Calculated properties

Within PET-OMat-S+D3(BJ) (machine-learned potential), cubic gallium arsenide is found to have a modulus of rigidity (Hill average) of 39.12 GPa, a Hill-averaged Young's modulus of 98.07 GPa, a second-order elastic constant C11 of 101.9 GPa, a second-order elastic constant C12 of 48.45 GPa, a second-order elastic constant C44 of 50.53 GPa and an isotropic Poisson ratio (VRH) of 0.253. When GaAs (F-43m) is measured, the shear modulus is 48.8 GPa (zincblende, isotropic polycrystal average), the Young's modulus is 117 GPa, the C11 is 119 GPa (300 K), the C12 is 53.8 GPa (cubic, single crystal), the C44 is 59.4 GPa (zincblende, single crystal, pure) and the Poisson's ratio is 0.29 (sphalerite).

Within PET-OMat-S (machine-learned potential), ScTaC2 (R-3m) is found to have a formation enthalpy of -0.74 eV atom⁻¹.

Vanadium replacing Ti (site 2 of 3) in TiSiC₂ (No. 156) (1 in every 12 substituted) was studied in PBEsol, where its energy of substitution equals 0.69 eV.

The (10-10) surface of hcp Zn (P63/mmc) (13.6 Å film) was studied in LDA, where its work function Φ equals 4.35 eV. Measurements on Zn (P63/mmc) find a work function of 4.2 eV (photoelectric emission).

gray antimony (Sb) was studied in PW91 (remark: doubtful), where its density of states within about 0.2 eV of the Fermi energy equals 0.063 states/eV per atom.

α-molybdenum trioxide was studied in rev-vdW-DF2, where its directionally averaged hole effective mass (harmonic mean) equals 1.665 m0.

Within PBE, the (112̄0) facet of Na₂TaNbO₆ (No. 148) (d_slab = 8.3 Å) is found to have an average nearest-neighbor distance ⟨d_NN⟩ of 1.996 Å, a slab thickness between the outermost nuclei of 7.626 Å and a minimum nearest-neighbour distance of 1.772 Å.

Within PBE+D3(BJ), the (001) surface of AuCu2Sn (Cmcm) (4.4 Å film) is found to have a calculated band gap of 0.00 eV.

An ultrathin sheet of SrBiS₂F (No. 129) (layer count 2) was studied in HSE06@PBE (remark: doubtful: the k-points may have missed a band edge, or a crossing of bands), where its calculated lowest direct bandgap equals 1.122 eV. Measurements on SrBiS2F (P4/nmm) find an optical gap of 1.07 eV (at an unstated temperature, by optical absorption, on a powder).

Within PBEsol, the (112̄0) facet of IrCu (No. 166) (d_slab = 8.0 Å) is found to have a surface energy γ of 2.66 J m-2.

Within PBE+D3, a neutral P vacancy in zinc-blende InP (F-43m) (32-atom cell, In-rich) (remark: doubtful: it includes the strain energy of another functional's geometry) is found to have an E_form of 2.00 eV.

Within PBE, the (100) facet of HfO₂ (hafnium oxide) (No. 29) (d_slab = 10.4 Å) (remark: doubtful: it includes the strain energy of another functional's geometry) is found to have a surface energy γ of 1.34 J m-2.

Within PBEsol, the (100) facet of Ru₂Cu₃Al₅ (No. 12) (d_slab = 6.1 Å) is found to have a work function Φ of 4.60 eV.

Cd_Sb (6-fold site) in Sb₄S₃Se₃ (No. 11) (Cd doping level: 12.5%) was studied in r2SCAN+D3(BJ), where its cell parameter a equals 10.79 Å, its unit cell dimension b equals 3.895 Å, its unit cell dimension c equals 12.16 Å, its average of the 6 shortest interatomic distances from the doping site equals 2.786 Å and its volume change per atom equals -2.063 %.

Within r2SCAN, Cu_Ni (site 2 of 2) in ThNi (No. 62) (1 in every 16 substituted) is found to have a cell parameter a of 14.10 Å, a unit cell dimension b of 4.266 Å, a unit cell dimension c of 5.730 Å, an average of the 9 shortest interatomic distances from the doping site of 2.931 Å and a volume change per atom of 0.126 %.

The (100) facet of ZrCuSiAs (No. 129) (d_slab = 3.7 Å) was studied in PBE, where its work function Φ equals 4.68 eV.